formula	symmetry	case	theory	remark	largest local magnetic moment (spin contribution) [μB]	measured
EuCo$_6$Ge$_6$	Cmcm, orthorhombic	-	PBE+U	-	6.660	-
La$_2$ScFeO$_6$	R$\bar{3}$, rhombohedral	P = 20 GPa	r²SCAN	-	4.056	-
MgCoO$_2$	Pmn2$_1$, orthorhombic	-	HSE06	not the ground state	2.479	-
CuInCr4S8	F-43m	-	HSE06	-	3.069	ordered moment 2.54 μB (A-site ordered spinel (breathing pyrochlore), for Cr, 2 K, powder neutron diffraction)
CuCr$_2$O$_4$	Imma, orthorhombic	-	GGA-PBE	-	2.477	CuCr2O4 (Fddd): ordered moment 2.61 μB (for Cr, 2 K, neutron powder diffraction)
VPtTe$_4$	P2/m, monoclinic	-	HSEsol	-	1.946	-
Bi$_2$FeAlO$_6$	R3, rhombohedral	biaxially strained by +2% in the (0001) plane	vdW-DF-cx	not the ground state	3.944	-
NaCoAsO$_4$	R$\bar{3}$, rhombohedral	-	PBE+U	-	2.730	-
EuSb₂S₄	No. 62	-	PBE+U	-	6.720	-
FeO	I$\bar{4}$m2, tetragonal	P = 6 GPa	PBE+U	-	3.263	FeO (Fm-3m): ordered moment 4.03 μB (for Fe, for the composition Fe₀.₉₉O, at 8 K, by neutron diffraction, on a powder)
SnNiBr$_4$	-	two-dimensional structure	r²SCAN	-	1.522	-
Y$_2$Ag$_2$V$_3$O$_{10}$	I4/mmm, tetragonal	-	r²SCAN	-	0.970	-
Pd$_3$NiSb$_{12}$	R$\bar{3}$, rhombohedral	-	GGA-PBE	-	0.000	-
Li$_2$Mn$_3$AlO$_8$	P2/c, monoclinic	-	PBE+U	-	3.900	-
Li$_4$NbFe$_3$O$_8$	C2/m, monoclinic	-	PBE+U	-	4.260	-
TmCd	Pm$\bar{3}$m, cubic	-	PBE+D3+U	-	1.385	-